Simulation summary

r2SCAN run on NbMnP (Pnma) finished: G = 119 GPa, elastic modulus = 294 GPa
r2SCAN run on beryllium iron selenide (Be26FeSe27) (F-43m, cubic) (remark: the magnetic order is undecided) finished: largest atomic magnetic moment = 3.28 Bohr magnetons, μ_0M_s = 0.05 T
r2SCAN run on lanthanum oxide (La2O) (P4/mmm, tetragonal) finished: elongation of the equilibrium crystal shape = 1.11, flatness of the minimum-surface-energy crystal shape = 1, Wulff area fraction of the main facet family = 32 %, weighted surface energy γ̄ (Wulff shape) = 0.78 J m⁻², formation energy of a 5-nanometer particle = -1.863 eV atom⁻¹, sphericity of the Wulff shape = 0.94
r2SCAN+rVV10 run on Ti2Pd2Pt (Cmcm) finished: G = 44 GPa, elastic modulus = 123 GPa
r2SCAN run on (11-20)-oriented Na2SiTeO6 surface (R3, rhombohedral) finished: IE (semilocal DFT) = 7.60 eV, EA (semi-local DFT) = 3.48 eV
r2SCAN run on L12 Pt3Ga (Pm-3m), (211) surface finished: specific surface energy = 1.80 J m⁻²
r2SCAN run on (2 1 1)-oriented intermetallic Lu2Ag2Sn surface (P4/mbm, tetragonal) finished: work function Φ = 3.87 eV
r2SCAN+rVV10 run on (2 2 -1)-oriented N2S3O surface (Cc, monoclinic) finished: specific surface energy = 0.15 J m⁻²
RPBE run on BaCu9Sn4 (I4/mcm), (001) surface finished: RPBE adsorption energy of O = 0.407 eV, OOH adsorption energy (RPBE) = 2.74 eV, difference in adsorption energy (O minus OOH) calculated with the RPBE functional = -2.33 eV
r2SCAN+rVV10, against HSE06's band edges run on TeSe3O (P1, triclinic), Ge incorporated on the Te sublattice (Ge(Te)) finished: acceptor level above the VBM = 0.99 eV, deepest defect level measured from the nearest band edge = 0.85 eV
r2SCAN+rVV10 run on (1 0 0)-oriented C2H4O2SeS surface (Pc, monoclinic) finished: specific surface energy = 0.20 J m⁻²
G0W0@r2SCAN (with r2SCAN's spin-orbit coupling added) run on bismuth gallium oxide (Bi3Ga5O12) (Ia-3d, cubic) finished: calculated Eg^dir (G0W0+SOC) = 4.39 eV, calculated difference between the direct and fundamental band gaps (G0W0+SOC) = 0.18 eV
r2SCAN+rVV10 run on intermetallic LiBa2In3 (Cm, monoclinic) finished: elongation of the equilibrium crystal shape = 1.16, flatness of the minimum-surface-energy crystal shape = 1.11, Wulff area fraction of the main facet family = 28 %, weighted surface energy γ̄ (Wulff shape) = 0.61 J m⁻², formation energy of a 5-nanometer particle = -0.365 eV atom⁻¹, sphericity of the Wulff shape = 0.91
optB86b-vdW run on zirconium molybdenum oxide (ZrMo2O8) (P-3m1, trigonal) finished: D_calc = 3.86 g/cc, energy relative to competing phases = 22 meV per atom; vs experiment: ZrMo2O8 (monoclinic, C2/c): density = 4.771 g/cm³ (powder, X-ray density, X-ray diffraction)
HSEsol run on Cd2Zn2TeSe3 (C2, monoclinic) finished: V/N = 26.3 Å^3/atom
r2SCAN+rVV10 run on Sr3B2S6 (C2/c, monoclinic) finished: total magnetic moment per atom = 0.00 μB per atom
r2SCAN run on (10-10)-oriented Cd5Te4Se surface (P3m1, trigonal) finished: specific surface energy = 0.24 J m⁻²
r2SCAN run on Na2AgAlP2 (Cmce) finished: optical dielectric constant calculated with r2SCAN = 7.69
r2SCAN run on (2 0 -1)-oriented SnGe4O9 surface (C2, monoclinic) finished: specific surface energy = 1.09 J m⁻²
r2SCAN run on intermetallic Mn3Co2 (P4_132, cubic) finished: G = 56 GPa, elastic modulus = 146 GPa
G0W0@r2SCAN run on Sn3WO6 (C2/c) finished: calculated electronic energy gap Eg in the G0W0 approximation = 3.21 eV
r2SCAN run on CoAu2O5 (P-1), (010) surface (remark: perhaps lowered by a distortion) finished: specific surface energy = 0.62 J m⁻²
r2SCAN run on TcSi7O16 (P1) finished: V/N = 15.4 Å^3/atom
r2SCAN run on CsTaWO6 (Ima2) finished: V/N = 15.7 Å^3/atom
r2SCAN+rVV10 run on Mg8Al (I4/mmm) finished: G = 26 GPa, elastic modulus = 64 GPa
r2SCAN+rVV10 run on lanthanum thallium nitride (La3TlN) (Pm-3m, cubic) finished: enthalpy of formation = -1.02 eV atom⁻¹
r2SCAN run on palladium silver phosphide (Pd5AgP) (P4/mmm, tetragonal), (1 1 2) surface plane finished: specific surface energy = 1.30 J m⁻²
HSE06+D3 run on AgMg2AlTe4 (I-42m) finished: calculated minimum direct band gap = 2.86 eV, calculated fundamental gap including spin–orbit effects = 2.63 eV, D_calc = 4.71 g/cc, energy relative to competing phases = 39 meV per atom
r2SCAN run on Sc24Ge8CN16 (P-6m2, hexagonal), spin polarization neglected finished: D_calc = 4.64 g/cc, cohesive energy = 5.96 eV atom⁻¹, density of states at the Fermi level = 0.215 per eV per atom
HSE06 run on Zn2NCl (Pna2_1, orthorhombic) finished: calculated E_gap = 3.52 eV; vs experiment: band gap = 3.21 eV
derived from the study of a defect (r2SCAN, against HSE06's band edges), and from the study of self-trapping (r2SCAN, with the carrier's self-interaction removed) run on bixbyite In2O3 finished: energy to replace an electron hole with H⁺ = -1.46 eV
r2SCAN+rVV10 run on Sr5Si2P (I4/mcm) finished: K0 = 38 GPa